## rock-salt SrTe [Fm-3m, No. 225], +0.8% biaxial strain in the (001) plane
DFT-PBEsol results
V/N: 37 A^3/atom

## B2 ScPt [Pm-3m]
DFT-r2SCAN results
V/N: 18 A^3/atom
measured: volume 17.48 Å³/atom (diffraction)

## B11 CuTi
DFT-PBE results
V/N: 14 A^3/atom
measured: volume 14.22 Å³/atom (diffraction)

## NaCl-type SbSc, +1% biaxial strain in the (110) plane
DFT-r2SCAN results
V/N: 26 A^3/atom
measured: unstrained SbSc (Fm-3m): volume 25.05 Å³/atom (diffraction)

## C15 LaRu2 [Fd-3m, No. 227]
DFT-PBEsol results
V/N: 18 A^3/atom
measured: volume 19.10 Å³/atom (diffraction)

## calcite-type NNaO3
DFT (LDA) results
V/N: 11 A^3/atom
measured: volume 12.50 Å³/atom (diffraction)

## TiTaC2 [P4/mmm]
DFT-PBEsol results
V/N: 10 A^3/atom

## Pt
DFT-r2SCAN results
V/N: 15 A^3/atom
measured: volume 15.08 Å³/atom (diffraction)

## NbW [Pm-3m, No. 221]
LAK results
V/N: 18 A^3/atom

## MoVC2 [R-3m]
DFT-PBEsol results
V/N: 9 A^3/atom

## Ag3Br4Li [Pm-3m, No. 221]
DFT-PBEsol results
V/N: 22 A^3/atom

## ordered CaTe0.5Se0.5 [P4/mmm, No. 123]
DFT (LDA) results
V/N: 27 A^3/atom